DFT results

1. RhNa2As (Cmcm, no. 63): r2SCAN meta-GGA calculated bandgap 0.0 eV
2. Sc2O2S (P-3m1, no. 164): r2SCAN meta-GGA volume per atom 14 Å3/atom; vs expt.: Sc2O2S (P63/mmc): volume 13.43 Å³/atom (diffraction)
3. GaZn3LuO6 (R3m, no. 160): HSE06 hybrid DFT E_f -2.1 eV/atom
4. KGe3AsS5 (P1): r2SCAN+rVV10 E_f -0.5 eV/atom